Simulation summary

Q: What does DFT (LDA) give for In3AlSb4 (P-43m)?
A: The calculated bandgap energy is 0.00 eV.

Task: estimate the DFT-PBEsol result for CsBaAs (P4/nmm).
Answer: calculated minimum direct band gap 0.761 eV

Task: estimate the PET-OMAD-S (machine-learned potential) result for SrPt3Ga4 (P4/mmm).
Answer: bulk modulus K 103 GPa

Task: estimate the DFT-HSE06 result for KLiMgTe$_2$ (P3m1, #156).
Answer: bulk modulus K 23 GPa

Task: estimate the PBEsol+SOC result for CsErS2 (R-3m) (-2.4% biaxial strain in the (0001) plane).
Answer: magnetic moment 0.72 μ_B/atom

Q: What does DFT-r2SCAN give for YAu (Cmcm, #63)?
A: The volume per atom is 23.8 A^3/atom.
When YAu (Pm-3m) is measured, the volume is 22.54 Å³/atom (diffraction).

Q: What does DFT-r2SCAN give for fluorite-type nickel disilicide (under uniaxial strain of +3% in the [110] direction)?
A: The intrinsic resistivity at 300 K is 11.6 μΩ cm.
Experimentally, unstrained NiSi2 (Fm-3m) has a resistivity of 50 μΩ cm.

Q: What does DFT-r2SCAN give for cubic antiperovskite Ca$_3$GeO (Pm$\bar{3}$m, #221) (under uniaxial strain of +1.5% in the [001] direction)?
A: The lowest ω$_{opt}$(Γ) (< 0 if imaginary) is 88.05 cm⁻¹.